In4SSe in Amm2, +0.5% biaxial strain in the (001) plane; hybrid DFT (HSE06); computed energy gap 0.00 eV
khatyrkite (Al2Cu), +1.2% biaxial strain in the (100) plane; SevenNet-0 (machine-learned potential); average volume per atom 14.9 Å³ per atom; vs experimental value: unstrained Al2Cu (I4/mcm): volume = 14.96 Å³/atom (diffraction)
CuAl3As2Se2 in P-4m2; PET-OMat-S (machine-learned potential); second-order elastic constant C44 44.24 GPa; Poisson's ratio (Voigt–Reuss–Hill average) 0.278; longitudinal wave velocity of the polycrystalline aggregate 5.189 km s⁻¹; vt (polycrystal) 2.878 km s⁻¹; θD from the mean sound velocity 336.4 K
Y2AgZn4Ga3 in P-4m2; hybrid DFT (HSE06); incompressibility 81 GPa